Relaxed structures from a DFT study of Sr on In's site in InSb (F-43m)

They can include metastable forms and reference structures, such as a clean host or a free molecule. Learned potentials proposed many of the starting structures, and made any amorphous part.

A periodic cell (26 In, 27 Sb and 1 Sr atoms, net moment 1 μB), relaxed in DD-RSH-CAM:
54
Lattice="9.7811 0 -9.7811 0 9.7811 -9.7811 9.7811 9.7811 0" pbc="T T T"
Sb 11.172 11.153 -18.241
Sb 14.598 14.64 -17.923
Sb 17.701 18.021 -17.678
In 12.933 9.943 -16.38
In 16.268 13.076 -16.268
In 9.665 6.612 -16.187
Sb 11.364 14.5 -14.83
Sb 11.404 8.24 -14.668
Sb 14.654 11.399 -14.668
Sb 8.13 11.504 -14.611
Sb 17.91 14.648 -14.594
Sb 14.567 17.937 -14.57
In 6.503 6.52 -12.988
In 13.018 6.621 -13.006
In 9.76 9.829 -13.016
In 13.049 13.079 -13.049
In 9.701 3.235 -12.914
In 16.363 9.949 -12.939
Sb 12.186 17.325 -12.187
Sb 11.413 4.915 -11.409
Sb 8.145 8.175 -11.392
Sb 14.675 8.241 -11.392
Sb 11.398 11.472 -11.396
Sb 14.814 14.509 -11.358
Sb 4.95 11.555 -11.337
Sb 8.182 14.861 -11.316
Sb 18.216 11.181 -11.19
Sr 10.046 18.353 -10.121
In 6.693 3.088 -9.769
In 3.465 6.442 -9.762
In 9.777 6.523 -9.774
In 6.53 9.812 -9.764
In 13.018 9.83 -9.754
In 9.776 13.1 -9.767
In 12.91 3.216 -9.702
In 16.204 6.619 -9.65
Sb 11.321 14.858 -8.17
Sb 8.145 4.889 -8.142
Sb 4.881 8.227 -8.113
Sb 11.393 8.174 -8.142
Sb 8.142 11.473 -8.132
Sb 14.61 11.504 -8.124
In 9.775 3.075 -6.707
In 3.213 3.435 -6.543
In 12.999 6.514 -6.511
In 6.531 6.564 -6.518
In 9.776 9.813 -6.518
In 6.351 0.163 -6.347
Sb 4.871 4.99 -4.864
Sb 8.122 8.23 -4.869
Sb 11.341 11.559 -4.937
In 9.774 6.426 -3.478
In 3.257 0.316 -3.248
In 6.554 3.436 -3.207

A periodic cell (26 In, 27 Sb and 1 Sr atoms, charge -1), relaxed in DD-RSH-CAM:
54
Lattice="9.7811 0 -9.7811 0 9.7811 -9.7811 9.7811 9.7811 0" pbc="T T T"
In 16.216 16.222 -19.244
Sb 10.907 10.992 -18.439
Sb 14.485 14.474 -17.958
Sb 17.955 17.973 -17.757
In 12.777 9.88 -16.567
In 16.272 13.03 -16.305
In 13.019 16.247 -16.321
In 9.778 6.513 -16.211
In 6.506 9.78 -16.195
Sb 14.508 11.378 -14.835
Sb 11.383 14.48 -14.85
Sb 11.453 8.193 -14.663
Sb 17.91 14.638 -14.66
Sb 14.652 17.873 -14.679
Sb 8.164 11.462 -14.631
In 16.284 10.16 -13.062
In 13.041 13.032 -13.071
In 10.107 16.234 -13.115
In 9.815 3.352 -13.002
In 6.536 6.517 -13.023
In 13.144 6.651 -12.983
In 3.362 9.786 -13.043
In 9.8 9.798 -13.031
In 6.598 13.156 -12.972
Sb 11.487 4.972 -11.394
Sb 8.164 8.164 -11.399
Sb 11.436 11.423 -11.38
Sb 4.94 11.468 -11.397
Sb 14.681 14.639 -11.427
Sb 11.582 17.987 -11.364
Sb 14.824 8.238 -11.329
Sb 18.083 11.556 -11.257
Sb 8.23 14.804 -11.333
In 12.794 3.021 -9.782
In 3.354 6.517 -9.775
In 9.808 6.548 -9.756
In 6.536 9.801 -9.761
In 6.558 3.351 -9.742
In 13.113 9.837 -9.725
In 9.832 13.084 -9.734
Sb 8.172 4.971 -8.075
Sb 4.905 8.198 -8.104
Sb 11.437 8.196 -8.126
Sb 8.188 11.425 -8.126
Sb 14.735 11.469 -8.086
Sb 11.455 14.73 -8.106
In 9.787 3.025 -6.766
In 3.31 3.324 -6.47
In 6.586 6.653 -6.416
In 9.841 9.839 -6.448
Sb 4.946 4.973 -4.839
Sb 11.476 11.472 -4.822
Sb 8.238 8.24 -4.735
Sr 8.531 8.476 -1.241

A periodic cell (26 In, 27 Sb and 1 Sr atoms, charge +1), relaxed in HSE06:
54
Lattice="9.7811 0 -9.7811 0 9.7811 -9.7811 9.7811 9.7811 0" pbc="T T T"
In 12.902 12.955 -19.501
Sb 11.179 11.121 -18.219
Sb 14.611 14.58 -17.947
Sb 17.493 18.019 -17.506
In 12.947 9.907 -16.382
In 16.276 13.036 -16.281
In 9.624 6.639 -16.166
Sb 11.358 14.425 -14.835
Sb 11.399 8.23 -14.664
Sb 14.674 11.361 -14.686
Sb 8.092 11.491 -14.557
Sb 17.932 14.589 -14.619
Sb 14.399 17.696 -14.413
In 13.053 13.012 -13.073
In 13.01 6.602 -13.017
In 9.757 9.802 -13.007
In 16.369 9.903 -12.96
In 6.568 6.404 -12.945
In 19.491 12.963 -12.916
Sb 12.238 17.67 -12.255
Sb 11.421 4.87 -11.431
Sb 8.162 8.128 -11.396
Sb 14.658 8.225 -11.406
Sb 11.389 11.458 -11.401
Sb 14.812 14.426 -11.377
Sb 5.074 11.637 -11.317
Sb 8.284 14.994 -11.326
Sb 18.202 11.126 -11.2
Sr 9.938 18.19 -9.957
In 3.56 6.517 -9.91
In 9.782 6.454 -9.792
In 6.588 9.797 -9.777
In 12.997 9.799 -9.77
In 9.805 13.142 -9.799
In 16.472 12.804 -9.737
In 16.166 6.626 -9.64
Sb 11.316 15.012 -8.293
Sb 8.137 4.854 -8.157
Sb 11.387 8.126 -8.173
Sb 8.18 11.503 -8.173
Sb 4.916 8.236 -8.149
Sb 14.53 11.504 -8.113
In 9.716 3.022 -6.711
In 3.188 3.578 -6.633
In 12.941 6.398 -6.585
In 9.787 9.794 -6.582
In 6.547 6.566 -6.549
In 6.16 0.229 -6.188
Sb 11.32 11.64 -5.074
Sb 4.883 5.021 -4.888
Sb 8.15 8.231 -4.919
In 9.902 6.504 -3.563
In 3.341 0.656 -3.338
In 6.629 3.564 -3.201

A periodic cell (26 In, 27 Sb and 1 Sr atoms, atomic moments summing to 0.5 μB), relaxed in HSE06:
54
Lattice="9.7811 0 -9.7811 0 9.7811 -9.7811 9.7811 9.7811 0" pbc="T T T"
Sb 11.243 11.221 -18.152
Sb 14.6 14.641 -17.915
Sb 17.662 17.938 -17.649
In 12.964 9.904 -16.356
In 16.275 13.073 -16.272
In 9.681 6.586 -16.187
Sb 11.377 14.518 -14.805
Sb 11.399 8.225 -14.663
Sb 14.659 11.404 -14.671
Sb 8.126 11.486 -14.616
Sb 17.909 14.649 -14.6
Sb 14.575 17.926 -14.577
In 6.506 6.516 -12.991
In 13.014 6.605 -13.007
In 9.757 9.823 -13.017
In 16.343 9.911 -12.967
In 13.044 13.059 -13.046
In 9.714 3.247 -12.942
Sb 12.115 17.42 -12.113
Sb 11.407 4.913 -11.403
Sb 8.143 8.169 -11.395
Sb 14.667 8.223 -11.391
Sb 11.396 11.459 -11.394
Sb 14.792 14.524 -11.375
Sb 18.134 11.251 -11.26
Sb 4.951 11.547 -11.349
Sb 8.179 14.835 -11.341
Sr 10.001 18.517 -10.062
In 6.656 3.119 -9.769
In 3.458 6.44 -9.771
In 9.773 6.525 -9.77
In 6.536 9.814 -9.771
In 13.02 9.825 -9.753
In 9.783 13.106 -9.772
In 12.935 3.231 -9.711
In 16.199 6.586 -9.672
Sb 11.345 14.834 -8.166
Sb 8.148 4.885 -8.145
Sb 4.895 8.212 -8.13
Sb 11.396 8.17 -8.141
Sb 8.148 11.476 -8.142
Sb 14.615 11.488 -8.12
In 9.774 3.107 -6.667
In 3.228 3.421 -6.539
In 12.999 6.513 -6.511
In 6.536 6.558 -6.525
In 9.779 9.815 -6.526
In 6.361 0.141 -6.357
Sb 4.876 4.991 -4.868
Sb 8.136 8.215 -4.882
Sb 11.354 11.547 -4.941
In 9.783 6.431 -3.463
In 3.293 0.313 -3.284
In 6.551 3.42 -3.223

A periodic cell (26 In, 27 Sb and 1 Sr atoms, charge -1), relaxed in HSE06:
54
Lattice="9.7811 0 -9.7811 0 9.7811 -9.7811 9.7811 9.7811 0" pbc="T T T"
In 16.21 16.22 -19.269
Sb 10.989 11.061 -18.356
Sb 14.507 14.499 -17.94
Sb 17.922 17.934 -17.75
In 12.817 9.87 -16.528
In 16.284 13.034 -16.301
In 13.026 16.262 -16.313
In 9.778 6.511 -16.217
In 6.506 9.778 -16.207
Sb 14.527 11.398 -14.817
Sb 11.4 14.503 -14.829
Sb 11.444 8.19 -14.662
Sb 17.917 14.646 -14.658
Sb 14.66 17.887 -14.675
Sb 8.163 11.454 -14.639
In 16.273 10.132 -13.071
In 13.043 13.036 -13.06
In 10.08 16.229 -13.122
In 9.808 3.345 -13.011
In 6.534 6.517 -13.025
In 13.128 6.637 -12.988
In 3.353 9.782 -13.045
In 9.797 9.8 -13.031
In 6.588 13.137 -12.98
Sb 11.473 4.961 -11.395
Sb 8.162 8.165 -11.4
Sb 11.433 11.422 -11.381
Sb 4.93 11.459 -11.398
Sb 14.682 14.648 -11.422
Sb 11.59 17.945 -11.402
Sb 14.801 8.229 -11.337
Sb 18.037 11.567 -11.303
Sb 8.22 14.785 -11.341
In 12.831 3.06 -9.772
In 6.548 3.346 -9.751
In 3.347 6.513 -9.776
In 9.806 6.549 -9.758
In 6.536 9.802 -9.763
In 13.106 9.836 -9.726
In 9.83 13.083 -9.735
Sb 8.17 4.961 -8.09
Sb 4.906 8.193 -8.114
Sb 11.435 8.191 -8.126
Sb 8.185 11.425 -8.128
Sb 14.729 11.467 -8.089
Sb 11.456 14.722 -8.105
In 9.794 3.063 -6.73
In 3.312 3.322 -6.468
In 9.84 9.838 -6.454
In 6.581 6.637 -6.432
Sb 4.946 4.97 -4.838
Sb 8.23 8.232 -4.758
Sb 11.474 11.468 -4.828
Sr 8.557 8.504 -1.216

A periodic cell (26 In, 27 Sb and 1 Sr atoms, atomic moments summing to 0.7 μB), relaxed in DD-RSH-CAM:
54
Lattice="9.7811 0 -9.7811 0 9.7811 -9.7811 9.7811 9.7811 0" pbc="T T T"
Sb 11.345 11.331 -18.019
Sb 14.605 14.635 -17.911
Sb 17.643 17.793 -17.643
In 9.801 12.964 -16.381
In 13.008 9.857 -16.328
In 16.284 13.059 -16.283
In 9.725 6.529 -16.189
Sb 11.405 8.196 -14.661
Sb 14.669 11.397 -14.676
Sb 11.399 14.58 -14.743
Sb 8.142 11.463 -14.642
Sb 17.907 14.642 -14.607
Sb 14.631 17.93 -14.635
In 13.05 13.033 -13.053
In 9.733 3.251 -12.976
In 6.512 6.528 -13.002
In 13.021 6.566 -13.017
In 9.762 9.812 -13.024
In 16.321 9.859 -13.009
Sb 11.9 17.604 -11.894
Sb 11.408 4.896 -11.405
Sb 8.15 8.164 -11.393
Sb 14.662 8.196 -11.401
Sb 11.399 11.442 -11.399
Sb 18.002 11.354 -11.356
Sb 4.934 11.509 -11.377
Sb 14.735 14.585 -11.403
Sb 8.168 14.781 -11.375
Sr 9.877 18.873 -9.913
In 3.397 6.479 -9.78
In 9.776 6.511 -9.771
In 6.535 9.817 -9.778
In 13.028 9.813 -9.758
In 16.372 12.979 -9.795
In 9.787 13.101 -9.779
In 12.972 3.24 -9.731
In 16.194 6.523 -9.725
Sb 11.377 14.785 -8.163
Sb 8.149 4.878 -8.145
Sb 4.905 8.195 -8.139
Sb 11.395 8.166 -8.148
Sb 8.156 11.463 -8.149
Sb 14.641 11.468 -8.139
In 3.246 3.37 -6.543
In 6.543 6.546 -6.527
In 13.005 6.522 -6.514
In 9.787 9.818 -6.524
In 6.424 0.1 -6.424
Sb 4.887 4.957 -4.882
Sb 8.15 8.197 -4.893
Sb 11.382 11.511 -4.927
In 9.791 6.472 -3.393
In 3.345 0.229 -3.339
In 6.549 3.366 -3.243

A periodic cell (26 In, 27 Sb and 1 Sr atoms, charge -1), relaxed in DD-RSH-CAM with forces of up to 0.11 eV/Å left:
54
Lattice="9.7811 0 -9.7811 0 9.7811 -9.7811 9.7811 9.7811 0" pbc="T T T"
In 12.853 12.867 -19.534
In 16.206 16.219 -19.288
Sb 11.063 11.107 -18.282
Sb 14.525 14.519 -17.933
Sb 17.886 17.897 -17.745
In 12.845 9.851 -16.502
In 9.811 12.865 -16.487
In 16.286 13.041 -16.296
In 13.034 16.272 -16.309
In 9.777 6.51 -16.228
In 6.502 9.78 -16.222
Sb 14.538 11.403 -14.807
Sb 11.409 14.522 -14.813
Sb 11.439 8.182 -14.663
Sb 8.164 11.45 -14.652
Sb 17.924 14.65 -14.657
Sb 14.666 17.898 -14.67
In 16.262 10.109 -13.084
In 13.048 13.04 -13.057
In 10.059 16.225 -13.128
In 9.803 3.336 -13.013
In 6.536 6.517 -13.028
In 13.116 6.62 -12.988
In 3.337 9.78 -13.048
In 9.795 9.802 -13.037
In 6.582 13.118 -12.982
Sb 11.465 4.947 -11.392
Sb 8.162 8.169 -11.399
Sb 11.429 11.427 -11.387
Sb 4.912 11.455 -11.396
Sb 17.987 11.573 -11.351
Sb 14.686 14.652 -11.42
Sb 11.593 17.906 -11.439
Sb 14.793 8.226 -11.34
Sb 8.212 14.782 -11.347
In 6.546 3.34 -9.755
In 3.339 6.511 -9.783
In 9.807 6.55 -9.759
In 6.527 9.808 -9.765
In 13.101 9.837 -9.73
In 9.826 13.089 -9.735
Sb 8.176 4.946 -8.098
Sb 4.906 8.183 -8.121
Sb 11.436 8.188 -8.125
Sb 8.177 11.429 -8.129
Sb 14.723 11.469 -8.094
Sb 11.458 14.719 -8.105
In 3.315 3.325 -6.463
In 9.834 9.839 -6.457
In 6.584 6.62 -6.447
Sb 4.951 4.966 -4.834
Sb 8.226 8.227 -4.766
Sb 11.469 11.468 -4.833
Sr 8.599 8.552 -1.172

A periodic cell (27 In and 27 Sb atoms), relaxed in DD-RSH-CAM:
54
Lattice="9.7811 0 -9.7811 0 9.7811 -9.7811 9.7811 9.7811 0" pbc="T T T"
Sb 11.416 11.413 -17.93
Sb 14.664 14.672 -17.93
Sb 17.933 17.945 -17.935
In 9.768 6.535 -16.293
In 16.303 13.051 -16.303
Sb 11.404 8.16 -14.671
Sb 8.137 11.419 -14.668
Sb 14.673 11.415 -14.676
Sb 11.415 14.669 -14.674
Sb 17.927 14.673 -14.665
Sb 14.67 17.936 -14.674
In 6.518 6.526 -13.037
In 13.038 6.54 -13.037
In 9.769 9.79 -13.04
In 13.041 13.036 -13.044
Sb 11.413 4.897 -11.415
Sb 8.149 8.153 -11.409
Sb 14.67 8.161 -11.406
Sb 4.895 11.421 -11.425
Sb 11.404 11.413 -11.407
Sb 17.928 11.415 -11.418
Sb 8.151 14.699 -11.41
Sb 14.67 14.669 -11.418
Sb 11.407 17.943 -11.407
In 9.779 0.017 -9.78
In 6.52 3.258 -9.78
In 3.269 6.535 -9.789
In 9.782 6.518 -9.782
In 16.293 6.534 -9.769
In 6.525 9.799 -9.786
In 13.04 9.792 -9.77
In 9.786 13.068 -9.784
Sb 8.152 4.889 -8.154
Sb 4.896 8.159 -8.158
Sb 11.407 8.154 -8.152
Sb 8.159 11.427 -8.158
Sb 11.41 14.699 -8.151
Sb 14.666 11.42 -8.14
In 6.514 0.008 -6.515
In 3.264 3.292 -6.518
In 9.779 3.256 -6.522
In 6.535 6.536 -6.529
In 13.036 6.524 -6.521
In 3.261 9.784 -6.523
In 9.79 9.8 -6.522
Sb 4.894 4.921 -4.892
Sb 8.159 8.161 -4.894
Sb 11.425 11.423 -4.894
In 3.264 0.01 -3.263
In 0.005 3.263 -3.259
In 6.52 3.291 -3.261
In 9.793 6.534 -3.266
In 6.523 9.785 -3.261
In 3.259 3.261 -0.006

A periodic cell (26 In, 27 Sb and 1 Sr atoms, charge +1), relaxed in HSE06:
54
Lattice="9.7811 0 -9.7811 0 9.7811 -9.7811 9.7811 9.7811 0" pbc="T T T"
In 12.916 12.979 -19.485
Sb 11.21 11.146 -18.191
Sb 14.617 14.6 -17.934
Sb 17.513 17.983 -17.525
In 9.731 12.815 -16.475
In 12.957 9.885 -16.376
In 16.277 13.031 -16.283
In 9.648 6.618 -16.18
Sb 11.358 14.431 -14.817
Sb 11.399 8.22 -14.666
Sb 14.673 11.352 -14.69
Sb 8.098 11.481 -14.56
Sb 17.921 14.604 -14.624
Sb 14.372 17.715 -14.383
In 13.052 12.992 -13.069
In 13.002 6.59 -13.012
In 9.754 9.795 -13.009
In 16.36 9.884 -12.971
In 6.55 6.41 -12.947
In 19.476 12.985 -12.927
Sb 12.242 17.661 -12.256
Sb 11.409 4.872 -11.419
Sb 8.149 8.13 -11.399
Sb 14.656 8.218 -11.41
Sb 11.384 11.447 -11.4
Sb 14.799 14.429 -11.373
Sb 5.064 11.645 -11.317
Sb 8.273 14.975 -11.34
Sb 18.176 11.148 -11.23
Sr 9.956 18.291 -9.974
In 3.542 6.51 -9.894
In 9.776 6.472 -9.787
In 6.581 9.805 -9.781
In 12.997 9.796 -9.769
In 9.805 13.148 -9.805
In 16.176 6.613 -9.662
In 16.462 12.816 -9.745
Sb 11.33 14.984 -8.282
Sb 8.145 4.846 -8.159
Sb 11.388 8.13 -8.163
Sb 8.18 11.504 -8.178
Sb 4.918 8.231 -8.149
Sb 14.542 11.488 -8.116
In 3.208 3.556 -6.625
In 12.941 6.408 -6.565
In 6.555 6.557 -6.558
In 9.786 9.805 -6.578
In 6.22 0.209 -6.24
Sb 11.316 11.648 -5.065
Sb 4.884 5.024 -4.891
Sb 8.147 8.229 -4.923
In 9.887 6.506 -3.546
In 3.318 0.655 -3.317
In 6.619 3.548 -3.217

A periodic cell (26 In, 27 Sb and 1 Sr atoms, net moment 1 μB), relaxed in r2SCAN+rVV10:
54
Lattice="9.7811 0 -9.7811 0 9.7811 -9.7811 9.7811 9.7811 0" pbc="T T T"
Sb 11.216 11.195 -18.183
Sb 14.6 14.641 -17.915
Sb 17.663 17.953 -17.651
In 9.782 12.883 -16.454
In 12.957 9.918 -16.364
In 16.275 13.071 -16.272
In 9.681 6.59 -16.192
Sb 11.369 14.52 -14.804
Sb 11.407 8.225 -14.67
Sb 14.658 11.401 -14.669
Sb 8.13 11.489 -14.617
Sb 17.908 14.649 -14.6
Sb 14.579 17.946 -14.581
In 6.499 6.522 -12.995
In 13.015 6.602 -13.008
In 9.761 9.819 -13.021
In 16.352 9.924 -12.96
In 13.045 13.064 -13.046
In 9.704 3.242 -12.933
Sb 12.121 17.413 -12.117
Sb 11.41 4.906 -11.406
Sb 8.145 8.165 -11.396
Sb 14.673 8.225 -11.4
Sb 11.398 11.456 -11.397
Sb 14.791 14.525 -11.366
Sb 4.954 11.554 -11.341
Sb 8.182 14.839 -11.333
Sb 18.161 11.223 -11.229
Sr 10 18.459 -10.065
In 6.662 3.116 -9.774
In 3.444 6.459 -9.77
In 9.774 6.519 -9.771
In 6.537 9.812 -9.771
In 13.023 9.82 -9.757
In 9.783 13.1 -9.772
In 12.929 3.227 -9.702
In 16.203 6.59 -9.674
Sb 11.338 14.84 -8.171
Sb 8.146 4.882 -8.142
Sb 4.892 8.22 -8.121
Sb 11.395 8.167 -8.144
Sb 8.147 11.471 -8.139
Sb 14.616 11.49 -8.128
In 3.223 3.424 -6.547
In 13.003 6.519 -6.505
In 6.537 6.561 -6.523
In 9.78 9.813 -6.525
In 6.358 0.147 -6.356
Sb 4.876 4.985 -4.87
Sb 8.13 8.223 -4.878
Sb 11.345 11.556 -4.943
In 9.783 6.449 -3.448
In 3.292 0.32 -3.284
In 6.557 3.424 -3.218

A periodic cell (26 In, 27 Sb and 1 Sr atoms, atomic moments summing to 0.7 μB), relaxed in DD-RSH-CAM with forces of up to 0.11 eV/Å left:
54
Lattice="9.7811 0 -9.7811 0 9.7811 -9.7811 9.7811 9.7811 0" pbc="T T T"
Sb 11.344 11.312 -18.037
Sb 14.604 14.635 -17.912
Sb 17.648 17.82 -17.643
In 9.796 12.942 -16.399
In 13.004 9.853 -16.328
In 16.279 13.061 -16.279
In 9.707 6.542 -16.181
Sb 11.393 14.563 -14.757
Sb 11.395 8.202 -14.655
Sb 14.668 11.389 -14.675
Sb 8.136 11.463 -14.64
Sb 17.904 14.64 -14.604
Sb 14.627 17.922 -14.631
In 13.053 13.037 -13.054
In 9.733 3.251 -12.97
In 6.51 6.525 -12.999
In 13.018 6.581 -13.013
In 9.759 9.821 -13.018
In 16.321 9.857 -13.006
Sb 11.934 17.566 -11.93
Sb 11.404 4.902 -11.4
Sb 8.144 8.171 -11.391
Sb 14.657 8.202 -11.391
Sb 18.015 11.335 -11.351
Sb 4.939 11.513 -11.38
Sb 11.396 11.454 -11.395
Sb 14.748 14.571 -11.396
Sb 8.159 14.793 -11.369
Sr 9.911 18.84 -9.951
In 3.415 6.464 -9.776
In 9.774 6.518 -9.769
In 6.533 9.824 -9.772
In 13.021 9.823 -9.754
In 16.385 12.958 -9.79
In 9.784 13.112 -9.777
In 12.97 3.239 -9.735
In 16.188 6.539 -9.705
Sb 11.37 14.797 -8.156
Sb 8.152 4.872 -8.15
Sb 4.906 8.191 -8.14
Sb 11.395 8.171 -8.142
Sb 8.155 11.474 -8.147
Sb 14.638 11.467 -8.13
In 3.247 3.381 -6.542
In 6.542 6.547 -6.526
In 13.003 6.517 -6.513
In 9.783 9.824 -6.522
In 6.415 0.103 -6.413
Sb 4.883 4.968 -4.877
Sb 8.151 8.192 -4.895
Sb 11.384 11.518 -4.93
In 9.787 6.454 -3.412
In 3.352 0.241 -3.346
In 6.549 3.375 -3.245

A periodic cell (26 In, 27 Sb and 1 Sr atoms, charge +1), relaxed in DD-RSH-CAM:
54
Lattice="9.7811 0 -9.7811 0 9.7811 -9.7811 9.7811 9.7811 0" pbc="T T T"
In 12.923 12.986 -19.489
Sb 11.248 11.163 -18.158
Sb 14.617 14.601 -17.933
Sb 17.516 17.95 -17.527
In 9.739 12.822 -16.469
In 12.969 9.863 -16.368
In 16.276 13.032 -16.283
In 9.649 6.609 -16.17
Sb 11.364 14.437 -14.812
Sb 11.387 8.219 -14.659
Sb 14.675 11.348 -14.691
Sb 8.09 11.479 -14.573
Sb 17.92 14.603 -14.622
Sb 14.352 17.71 -14.363
In 13.052 12.984 -13.073
In 13.002 6.595 -13.012
In 9.744 9.804 -13.008
In 16.352 9.862 -12.983
In 6.551 6.407 -12.946
In 19.481 12.989 -12.93
Sb 12.241 17.666 -12.254
Sb 11.409 4.872 -11.419
Sb 8.147 8.13 -11.397
Sb 14.648 8.217 -11.398
Sb 11.38 11.449 -11.397
Sb 14.795 14.43 -11.38
Sb 18.142 11.164 -11.267
Sb 5.051 11.641 -11.33
Sb 8.27 14.974 -11.346
Sr 9.941 18.37 -9.962
In 3.552 6.499 -9.899
In 9.776 6.47 -9.785
In 6.579 9.815 -9.785
In 12.995 9.805 -9.761
In 9.803 13.154 -9.804
In 16.167 6.608 -9.663
In 16.459 12.822 -9.75
Sb 11.338 14.983 -8.279
Sb 8.146 4.842 -8.158
Sb 11.388 8.131 -8.159
Sb 4.925 8.221 -8.166
Sb 8.18 11.507 -8.18
Sb 14.553 11.487 -8.11
In 3.212 3.55 -6.622
In 12.942 6.406 -6.565
In 6.555 6.559 -6.559
In 9.79 9.815 -6.577
In 6.233 0.188 -6.256
Sb 11.328 11.644 -5.051
Sb 4.883 5.029 -4.891
Sb 8.161 8.221 -4.931
In 9.89 6.498 -3.554
In 3.307 0.647 -3.307
In 6.616 3.543 -3.221

A periodic cell (26 In, 27 Sb and 1 Sr atoms, net moment 1 μB), relaxed in r2SCAN+rVV10 with forces of up to 0.10 eV/Å left:
54
Lattice="9.7811 0 -9.7811 0 9.7811 -9.7811 9.7811 9.7811 0" pbc="T T T"
In 12.935 12.996 -19.492
Sb 11.195 11.228 -18.165
Sb 14.586 14.628 -17.917
Sb 17.577 17.822 -17.57
In 12.965 9.941 -16.366
In 9.809 12.944 -16.423
In 16.282 13.075 -16.281
In 9.729 6.548 -16.18
Sb 11.38 14.576 -14.773
Sb 11.433 8.218 -14.674
Sb 14.655 11.429 -14.665
Sb 8.174 11.494 -14.616
Sb 17.912 14.636 -14.592
Sb 14.637 17.976 -14.641
In 6.502 6.543 -13.015
In 13.028 6.572 -13.021
In 9.775 9.793 -13.025
In 16.357 9.945 -12.968
In 13.039 13.08 -13.039
In 9.714 3.233 -12.94
Sb 12.031 17.517 -12.025
Sb 11.417 4.898 -11.413
Sb 8.155 8.154 -11.397
Sb 14.68 8.217 -11.427
Sb 11.405 11.443 -11.406
Sb 14.764 14.582 -11.381
Sb 4.952 11.528 -11.346
Sb 8.181 14.8 -11.344
Sb 18.143 11.259 -11.21
Sr 9.894 18.501 -9.962
In 6.632 3.18 -9.8
In 3.406 6.492 -9.762
In 9.779 6.506 -9.775
In 6.541 9.798 -9.774
In 13.029 9.796 -9.773
In 9.783 13.072 -9.773
In 16.187 6.543 -9.722
Sb 11.4 8.157 -8.155
Sb 14.616 11.496 -8.171
Sb 11.348 14.803 -8.175
Sb 8.142 4.893 -8.137
Sb 4.892 8.224 -8.112
Sb 8.147 11.453 -8.135
In 3.229 3.385 -6.549
In 13.019 6.54 -6.504
In 6.532 6.557 -6.517
In 9.788 9.798 -6.529
In 6.395 0.204 -6.393
Sb 4.884 4.951 -4.878
Sb 8.122 8.226 -4.879
Sb 11.352 11.531 -4.942
In 9.775 6.484 -3.404
In 3.35 0.284 -3.341
In 6.557 3.383 -3.224
